Simulation summary

When Sc2NaAgTe4 (Ima2) is calculated with PBEsol, the volume per atom is 26.6 Å3/atom. When Ir4HgTl3 (#123) is calculated with SCAN+rVV10, the volume per atom is 17.2 Å3/atom. When C10H16N2O3S4 (C2/c) is measured, the volume is 11.05 Å³/atom (300 K, diffraction). When C10H16N2O3S4 (#15) is calculated with rVV10, the volume per atom is 10.2 Å3/atom. When MnFeCo3Ni3 (#66) (+2% biaxial strain in the (001) plane) is calculated with MEAM (force field), the volume per atom is 11.4 Å3/atom. When VCo3 (P6/mmm) is measured, the volume is 11.21 Å³/atom (diffraction). We ran PET-OMat-S (machine-learned potential) on VCo3 (#139) and found that its volume per atom is 11.1 Å3/atom. We ran PBEsol on MgCd3S3Se (#47) and found that its volume per atom is 19.9 Å3/atom. We ran r²SCAN on BaTiRuO6 (#162) (at 4.5 GPa) and found that its volume per atom is 13.8 Å3/atom. We ran LDA on CsRbLa2O4 (#187) and found that its volume per atom is 19.2 Å3/atom. We ran r2SCAN+D3(BJ) on WSSe (#6) and found that its volume per atom is 19.3 Å3/atom. We ran r²SCAN on Ga3PAs2 (I-4m2) and found that its volume per atom is 21.9 Å3/atom. We ran r²SCAN on Sr2Pt3ZnSb4 (#115) and found that its volume per atom is 23.6 Å3/atom. When Pt2Ni3Si4 (#156) is calculated with HISS (remark: doubtful: it relaxed to a cell whose proportions differ from the given one's by over 8%), the volume per atom is 13.6 Å3/atom. When Pt4B (#166) is calculated with r²SCAN, the volume per atom is 14.2 Å3/atom. When SnZnS2 (#156) is calculated with PBEsol+D3, the volume per atom is 22.3 Å3/atom. When Na2VS2F (#12) (at 4 GPa) is calculated with HSE06, the volume per atom is 15.4 Å3/atom. When Ca3AsClBr2 (#123) is calculated with SCAN, the volume per atom is 28.6 Å3/atom. We ran WC on Cr3Au (Pm-3n) and found that its volume per atom is 12.8 Å3/atom. When Nb4W2Mo3 (#164) is calculated with PBEsol, the volume per atom is 16.3 Å3/atom. When TaPd2Cu (P4/mmm) is calculated with PBEsol, the volume per atom is 14.4 Å3/atom. When UPd2Ga2 (#139) is calculated with HSE06, the volume per atom is 18.7 Å3/atom. When SrFeCr2O8 (#164) is calculated with PET-OMat-S (machine-learned potential), the volume per atom is 15.2 Å3/atom. We ran MACE-MPA-0 (machine-learned potential) on TbAuCu4 (#216) and found that its volume per atom is 15.3 Å3/atom. Measurements on unstrained ZrPtGe (Pnma) find a volume of 16.91 Å³/atom (295 K, diffraction). When ZrPtGe (Pnma) (+1% biaxial strain in the (001) plane) is calculated with PET-OMat-S (machine-learned potential), the volume per atom is 17.6 Å3/atom. We ran MACE-MPA-0 (machine-learned potential) on Mg4CdHgS6 (#1) and found that its volume per atom is 24.3 Å3/atom. Experimentally, SnS (Pnma) has a volume of 24.19 Å³/atom (diffraction). When SnS (tin(II) sulfide) (#31) is calculated with rev-vdW-DF2, the volume per atom is 24.5 Å3/atom. When RbLiCuP (P21/m) is calculated with PET-OMat-S (machine-learned potential), the volume per atom is 24.3 Å3/atom. Measurements on unstrained GaAs (F-43m) find a volume of 22.59 Å³/atom (diffraction). We ran bond-order (force field) on SC16 GaAs (Pa-3) (+1% uniaxial strain along [110]) and found that its volume per atom is 20.8 Å3/atom. We ran r2SCAN+SOC on V6CuTeSe (#174) and found that its volume per atom is 14.6 Å3/atom. When PtCu3 (#25) (-3% uniaxial strain along [010]) is calculated with MEAM (force field) (remark: doubtful: it relaxed to a cell whose proportions differ from the given one's by over 8%), the volume per atom is 12.7 Å3/atom. We ran OFR2 on Fe2Co5Ni2Si (#123) and found that its volume per atom is 10.0 Å3/atom. We ran r²SCAN on Ag2GeTe3 (#36) and found that its volume per atom is 31.3 Å3/atom. We ran r²SCAN on Ag3Cd2SbO6 (#12) and found that its volume per atom is 15.0 Å3/atom.